Calculated properties

ordered Hf2.5Zr0.5N2O3 [Cm, #8], fluorine replacing oxygen (FO) (site 2 of 6), x_F = 16.7% by r2SCAN-L → calculated widest gap in the density of states around EF 3.010 eV, calculated gap between the highest occupied and lowest unoccupied levels 0.000 eV
Ruddlesden-Popper Ba2O4Sn [I4/mmm, #139], arsenic replacing oxygen (AsO) (next to 1 Sn), 1/20 substitution by HSE (remark: doubtful: the run may have ended in a false, metastable or unconverged electronic or spin state) → calculated widest gap in the density of states around EF 2.042 eV, calculated gap between the highest occupied and lowest unoccupied levels 0.000 eV
F6FeNa3 [P2_1/c, #14] by HISS → calculated widest gap in the density of states around EF 6.571 eV, calculated gap between the highest occupied and lowest unoccupied levels 6.571 eV, maximum site-projected spin moment 4.314 Bohr magnetons
MgPb4S4Se [Cm, #8], tellurium replacing sulfur (TeS) (site 4 of 4), 1/12 substitution by r2SCAN+rVV10 → calculated widest gap in the density of states around EF 0.652 eV, calculated gap between the highest occupied and lowest unoccupied levels 0.652 eV
GaN5Sc2Y2 [R-3m, #166] by HSE → calculated widest gap in the density of states around EF 1.312 eV, calculated gap between the highest occupied and lowest unoccupied levels 1.312 eV
CoCrMgS4 [Imma, #74] by HISS → calculated widest gap in the density of states around EF 2.200 eV, calculated gap between the highest occupied and lowest unoccupied levels 2.200 eV, maximum site-projected spin moment 2.966 Bohr magnetons
Al5As6Ga2P [Cm, #8], neutral gallium-on-aluminum antisite defect (GaAl) (site 5 of 5), supercell of 28 atoms by HSE → calculated widest gap in the density of states around EF 2.013 eV, calculated gap between the highest occupied and lowest unoccupied levels 2.013 eV
HgBr2 [P-3m1], neutral Br interstitial, 27-atom cell by HSE06+D3(BJ) → calculated widest gap in the density of states around EF 0.831 eV, calculated gap between the highest occupied and lowest unoccupied levels 0.000 eV [experimental value: undoped HgBr2 (Cmc21): band gap 3.3 eV]
Mg2NbO6Sc [R3, #146], ruthenium replacing niobium (RuNb), 1/4 substitution by HSE → calculated widest gap in the density of states around EF 2.975 eV, calculated gap between the highest occupied and lowest unoccupied levels 2.975 eV, total magnetic moment per cell 3 Bohr magnetons, maximum site-projected spin moment 1.871 Bohr magnetons
ordered Sc0.625In0.375N [Fmm2, #42], neutral scandium vacancy (VSc) (site 4 of 4), supercell of 32 atoms by HSE → calculated widest gap in the density of states around EF 2.150 eV, calculated gap between the highest occupied and lowest unoccupied levels 0.000 eV, total magnetic moment per cell 3 Bohr magnetons, maximum site-projected spin moment 0.324 Bohr magnetons
Cd2HgS3 [Cm, #8], phosphorus replacing sulfur (PS) (site 2 of 6), 1/18 substitution by HSE → calculated widest gap in the density of states around EF 1.337 eV, calculated gap between the highest occupied and lowest unoccupied levels 0.000 eV
ordered In0.5Al0.5B2N3 [P3m1, #156] by r2SCAN+rVV10 → calculated widest gap in the density of states around EF 0.313 eV, calculated gap between the highest occupied and lowest unoccupied levels 0.313 eV